## Ag2F4Li [No. 227]
SevenNet-l3i5 (machine-learned potential) results
ΔHf: -1.60 eV per atom

## Al5NbNiRu5 [No. 119]
DFT-PBEsol results
min. optical phonon freq. at Γ (imag. as negative): 123.7 cm^-1

## Hf2VSn [P4/mmm]
SevenNet-l3i5 (machine-learned potential) results
remark: doubtful: it relaxed to a cell whose proportions differ from the given one's by over 8%
ΔHf: -0.16 eV per atom

## MgO4SnZn [No. 8]
DFT (r2SCAN) results
density: 5.093 g/cc
average nearest-neighbor distance ⟨dNN⟩: 1.955 Å
a: 11.11 Å
b: 3.268 Å
c: 5.139 Å
β angle of the conventional unit cell: 107.7 degrees

## delta-MoN [P63mc], at 5 GPa
DFT-PBEsol results
volume per atom: 9.7 Å³/atom
lab value: MoN (P63mc) at ambient pressure: volume = 10.01 Å³/atom (diffraction)

## CsF6GaHg [No. 149], +4.5% shear strain between [11-20] and [1-100]
hybrid DFT (HSE06) results
theoretical direct gap Eg,dir: 5.163 eV
ΔE vs. the undeformed cell: 1.271 meV/atom
shear component of the stress tensor: 0.428 GPa

## Ba4BiPS [No. 107]
MACE-MPA-0 (machine-learned potential) results
ΔHf: -1.07 eV per atom

## C6H2Ga2Cl2O4 [No. 2], +1.6% uniaxial strain along [100]
r2SCAN+D3(BJ) results
volume per atom: 12.9 Å³/atom

## keatite (silica), +2.4% shear strain between [001] and [110]
hybrid DFT (HSE06) results
theoretical direct gap Eg,dir: 7.495 eV
lab value: unstrained SiO2 (P42/mnm): optical gap = 8.75 eV (single crystal, 290 K, optical absorption threshold)

## CuNi4Se8 [No. 216]
hybrid DFT (HSE06) results
remark: doubtful: the cells may be in different spin or electronic states, so their differences needn't come from the stated change
volume per atom: 19.1 Å³/atom

## CoGa3Ge2Sc3 [No. 189]
DFT-PBEsol results
second-order elastic constant C33: 202.4 GPa
second-order elastic constant C44: 97.35 GPa
ν (Hill average): 0.213
longitudinal sound velocity vl (polycrystalline): 5.828 km s⁻¹
polycrystalline shear wave velocity: 3.518 km s⁻¹
Debye temperature from elastic constants: 456.7 K

## Ba2Sc2O5 [P4/mmm]
DFT (r2SCAN) results
GH: 49.92 GPa
E_VRH: 130.9 GPa
second-order elastic constant C11: 177.1 GPa
second-order elastic constant C12: 139.8 GPa
second-order elastic constant C13: 66.35 GPa